1. Sr2Ca2As2O (Cmm2, orthorhombic), (100) biaxial strain, ε_∥ = +2%, ε_⊥ = 0: PBE0@PBE computed minimum direct energy gap 2.866 eV
2. dicalcium germanide (Ca2Ge) (P6_3/mmc, hexagonal): PET-MAD-S 1.6 (machine-learned potential) cell volume per atom 26 Å³/atom; vs lab value: Ca2Ge (P63mc): volume 31.39 Å³/atom (diffraction)
3. rock-salt SnP (Fm-3m): DFT (PBE) cell volume per atom 22 Å³/atom
4. Cd3PBi (Cmme, orthorhombic): PW91 (remark: doubtful) average DOS within approximately ±0.2 eV of the Fermi level 0.331 states/eV per atom
5. InAl2N3 (Cm), -2.4% biaxial strain in the (010) plane: DFT (PBE) computed bandgap 2.0 eV
6. Fe5CoPtNi (P4/mmm, tetragonal), ε = +1.6% along [010], all other strain components zero: DFT (PBE) average DOS within approximately ±0.2 eV of the Fermi level 0.965 states/eV per atom, spin polarisation near the Fermi level -54.12 %, maximum local spin moment 2.674 μ_B
7. CaAgAs (P6_3/mmc, hexagonal): DFT (PBEsol) a-axis length 4.425 Å, length of lattice vector c 7.692 Å, density 5.674 g/cm^3, mean nearest-neighbor separation 2.769 Å
8. calcium zirconium trioxide (CaZrO3) (Cm, monoclinic), -1.6% (010) biaxial strain: MACE-MPA-0 (machine-learned potential) E(ε) − E(0) 3.827 meV/atom, mean in-plane stress (negative in compression) -3.120 GPa